β-calcium tetraborate by r2SCAN -> average electron effective mass 2.18 m_e
thorium silicide (Th3Si2) [P4/mbm] by r2SCAN -> mean atomic volume 25.7 Å^3/atom [observed: volume = 25.50 Å³/atom (diffraction)]
HfW7Si16O48 [C2] by r2SCAN+U -> B0 108 GPa
YGa [Cmcm] by r2SCAN+rVV10 -> magnetization M 0.13 μB per atom
Mn-Fe-Al compound MnFeAl [P4/nmm], (001) surface by r2SCAN -> surface energy 2.02 J/m2
ZnSrB2O5 [C2] by r2SCAN -> ρ_calc 3.98 g/cc, formation energy with respect to competing phases 18 meV/atom, cohesive energy 5.90 eV atom⁻¹
rhodium silicide (Rh3Si4) [Pnma] by r2SCAN -> calculated energy band gap 0.00 eV
Fe-Ni compound FeNi7 [Fm-3m] by r2SCAN -> E_form -0.05 eV atom⁻¹
Nb3GeN [Cmcm] by HSE06 -> calculated energy band gap 0.00 eV
ScNbGe [P4/nmm] by r2SCAN -> maximum local magnetic moment 0.27 Bohr magnetons, magnetization 0.13 T, abs((N_↑ − N_↓)/(N_↑ + N_↓)) at EF 26 %, lowest energy among non-FM spin configurations, referenced to FM 5 meV per magnetic atom
erbium copper germanide (ErCu2Ge2) [I4/mmm] by r2SCAN (remark: 4f moments left out) -> magnetization M 0.00 μB per atom
ordered Ga0.75Al0.25P (310) [P-43m] by r2SCAN+rVV10 -> surface energy 1.31 J/m2
HgS2O7 (001) [P2_1/c] by r2SCAN -> ionization potential 8.52 eV
HgNa2SiTe4 (100) [I-4] by r2SCAN+rVV10 -> ionization potential 5.39 eV
HfSiO4 [I41/amd], ion: Cu, by: interstitial, directions: 1 by a search for hops corrected in HSE06 (with a learned potential, which alone relaxed some or all structures) -> lowest barrier to long-range interstitial Cu migration with the HSE06 hybrid functional 0.019 eV
2H-indium(II) selenide [P6_3/mmc] by LDA -> E_form -0.47 eV atom⁻¹ [observed: InSe (phase not stated): formation enthalpy = -28.2 kcal/mol (298 K, combustion calorimetry)]
sodium hexachlorozirconate(IV) [R-3], (0001) surface by HSE06, as a correction to r2SCAN+rVV10 -> HSE06 ionization potential 8.85 eV, hybrid-functional (HSE06) electron affinity at the most stable facet 3.94 eV
HgLiAsO4 [I-4] by r2SCAN -> average electron effective mass 0.49 m_e
GaAgTeSe [Cc] by r2SCAN+rVV10 -> ρ_calc 5.84 g/cc, formation energy with respect to competing phases 11 meV/atom, cohesive energy 3.23 eV atom⁻¹
Y8C3O2 [C2/m], (310) surface by r2SCAN+rVV10 -> workfunction 2.79 eV
aluminium trichloride [Cmcm] by r2SCAN -> ρ_calc 2.32 g/cc, formation energy with respect to competing phases 160 meV/atom, cohesive energy 3.49 eV atom⁻¹ [observed: AlCl3 (C2/m): cohesive energy = 3.59 eV per atom (heats of formation); AlCl3 (monoclinic, C2/m): density = 2.48 g/cm³ (calculated from unit cell)]
manganese palladium selenide (MnPd15Se32) [P-1] by r2SCAN -> E_form -0.33 eV atom⁻¹
ilmenite-type magnesium metastannate [R-3] by r2SCAN -> self-trapped hole level depth 1.81 eV, STH binding energy 0.673 eV
ScAl7C32N16H32Br24 [C2] by r2SCAN+D4 -> calculated energy band gap 2.69 eV
cesium magnesium telluride (Cs2Mg2Te3) [C2/m] by r2SCAN+rVV10 -> ρ_calc 4.13 g/cc, formation energy with respect to competing phases 38 meV/atom, cohesive energy 3.02 eV atom⁻¹
Zr-Co-Ga compound ZrCoGa [P-62m], (11-21) surface by r2SCAN -> non-dissociative NH3 adsorption energy with the r2SCAN functional -1.14 eV
Tm-Pt compound TmPt7 [Fm-3m] by r2SCAN -> mean atomic volume 16.0 Å^3/atom
Sc2RuSi2 [C2/m] by phonons alone in r2SCAN, at 300 K -> electron MFP at 300 K from r²SCAN 3.5 nm
hafnium molybdenum carbide (Hf2Mo2C3) [C2/m] by r2SCAN -> mean atomic volume 12.7 Å^3/atom
Ba12Ga3O5 [Ia-3d] by HSE06+D3 -> calculated energy band gap 0.00 eV
silver zinc aluminum sulfide (AgZn2AlS4) [I-42m] by r2SCAN -> ionisation energy of a hydrogen-like donor 48.0 meV, effective Bohr radius of a hydrogenic donor 18.2 Å, total (electronic + ionic) dielectric constant ε0 for screening of a point charge 8.3
zirconium nitride (Zr8N7) [C2/m] by a calculation of the electrons' pair interaction (RPA screening on LDA's bands, with Morel-Anderson retardation) -> Coulomb pseudopotential μ* for a phonon energy of 25 meV 0.08